Computed values

Formula; Space group; Case; Method; Remark; Work function [eV]; observed
WSSe; -; P atom occupying a S lattice site (P_{S}) in a sheet, 1/12 substitution; DFT-PBEsol; doubtful; 5.51; -
ZrTiSi2(100); Pmn2_1, #31; t_film = 5.6 Å; DFT-PBE; -; 3.87; -
Pd2Cu3(10-11); R-3m, #166; t_film = 9.3 Å; DFT-PBE; -; 4.72; -
trigonal Te(0001); P3_221, #154; t_film = 9.9 Å; DFT (LDA); -; 4.61; Te (A8, P3121): work function = 4.76 eV (photoelectric)
Y3Au2; -; (100)-cut slab, t ≈ 8 Å, outermost Au atoms replaced with Pt; DFT (r2SCAN); -; 3.41; -
AlB2-type NbB2(11-20); P6/mmm, #191; t_film = 9.3 Å; WC; -; 4.62; NbB2 (P6/mmm): work function = 3.65 eV (probably effective work function, type uncertain, thermionic emission)
SiC(11-20); P3m1, #156; t_film = 7.7 Å; optB88-vdW; -; 5.19; SiC (hexagonal (listed as wurtzite), P63mc): work function = 4.4 eV
Ni3In2Sb2; -; (001)-cut slab, thickness: approx. 10 Å, indexing: ordered cell; DFT-PBE; -; 4.45; -
Co2Ni2Cu(10-11); R-3m, #166; t_film = 8.5 Å; DFT (LDA); -; 4.76; -
B33 HfNi(001); Cmcm, #63; t_film = 6.0 Å; DFT-PBEsol; -; 3.99; -
TaMoN2; P-3m1; (10-10) surface, 7.5 Å film; vdW-DF; -; 4.18; -
Ni4As3Bi; Imm2; (100) surface, 5.5 Å film; DFT (LDA); -; 4.73; -
BiSbSe2Te; -; P substituting for Se (next to 1 Bi and 2 Sb) in a sheet, 1 in 8; PBE+D3; -; 5.44; -
NaLiGaH2(110); I4mm, #107; t_film = 4.3 Å; DFT-PBE; -; 3.06; -
hcp Zn(0001); P6_3/mmc, #194; t_film = 12.4 Å; MS2; -; 4.15; work function = 4.4 eV (single crystal, (0001) face, photoemission)
marcasite FeTe2(001); -; t_film = 9.7 Å; DFT-PBEsol; doubtful; 4.82; -
MoNiSi(110); F-43m, #216; t_film = 7.9 Å; DFT-PBE; -; 4.69; -
Th2Al(101); I4/mcm, #140; t_film = 11.2 Å; r²SCAN+SOC; -; 3.16; -
CoNiSi(110); F-43m, #216; t_film = 5.7 Å; DFT-PBE; -; 4.68; -
AuGaAl; -; (110)-cut slab, t ≈ 11 Å, outermost Al atoms replaced with In; WC; -; 4.37; -
AuCdSn2(10-10); P-3m1, #164; t_film = 11.7 Å; DFT-PBEsol; -; 4.15; -
Pt2CdZn(110); P4/mmm, #123; t_film = 8.2 Å; DFT-PBEsol; -; 4.65; -
RbC8(10-10); P6/mmm, #191; t_film = 12.8 Å; DFT (LDA); -; 3.29; -
WMoSi4(001); I4_1/amd, #141; t_film = 7.8 Å; DFT (r2SCAN); -; 4.57; -
RuRhCoAl3; Amm2; (010) surface, 10.3 Å film; DFT (r2SCAN); -; 4.77; -
RhCo(10-10); R-3m, #166; t_film = 4.6 Å; DFT-PBE; -; 4.74; -
body-centered cubic Mo(110); -; t_film = 17.6 Å; revPBE; -; 4.43; work function = 4.95 eV ((110) face)
TiHfCN(110); P4/mmm, #123; t_film = 4.4 Å; DFT-PBE; -; 2.83; -
FeB-type TiSi(100); Pnma, #62; t_film = 6.5 Å; DFT-PBE; -; 2.95; -
W2Si3Ge(010); Amm2, #38; t_film = 6.9 Å; DFT (LDA); -; 4.59; -
LuIn3; Pm-3m; (111) surface, 7.7 Å film; DFT-PBE; -; 3.94; -
WS2; -; P atom occupying a S lattice site (P_{S}) in a sheet, -2% in-plane biaxial strain, 1 in 24 substituted; revPBE; doubtful; 5.55; -